DFT results

When Cu2NiF8 (P2/c) is calculated with r2SCAN+U, the shear elastic modulus is 50 GPa and the E is 125 GPa.

When CuTiS2 (Fdd2) is calculated with r2SCAN+rVV10, the mass density is 4.50 g/cm^3, the E_compound − E_competing phases is 137 meV/atom, the crystal binding energy relative to isolated atoms is 4.87 eV per atom and the electronic DOS g(E_F) is 0.18 per eV per atom.

When MnO(OH)·H₂O (P1) is calculated with r2SCAN+U, the computed bandgap energy is 0.99 eV.

When Fe₂O₅ (Imm2) is calculated with r2SCAN+U, the largest site-resolved magnetic moment is 3.56 μB, the magnetisation μ_0M is 0.00 T and the min(E_non-FM) − E_FM is -249 meV per magnetic atom.

We ran r2SCAN+rVV10 on Sb₂SnTe (R3̄m) and found that its volume is 32.0 Å³ per atom.

We ran r2SCAN meta-GGA on the (110) surface of Al₃Co₂FeMn (I4mm) and found that its surface energy is 2.22 J m-2.

We ran r2SCAN meta-GGA on BaSn₂ (R3̄m) and found that its volume is 38.1 Å³ per atom. Experiment gives BaSn2 (P-3m1) a volume of 34.65 Å³/atom (293 K, diffraction).

We ran r2SCAN+U on NiO₆Y₃ (P1̄) and found that its computed bandgap energy is 1.55 eV.

We ran r2SCAN+rVV10 on Mo₂Se₅ (P1) and found that its E_compound − E_competing phases is 14 meV/atom.

We ran r2SCAN meta-GGA on rock-salt MnN (Fm-3m) and found that its compression modulus is 204 GPa. As measured, MnN (I4/mmm) has a bulk modulus of 173 GPa (powder, X-ray diffraction in a diamond anvil cell).

When CrIrO₅ (C2) is calculated with r2SCAN meta-GGA, the shear elastic modulus is 94 GPa and the E is 239 GPa.

When Bi₂Sn₂Te₅ (P3̄m1) is calculated with r2SCAN+rVV10, the formation energy is -0.28 eV per atom.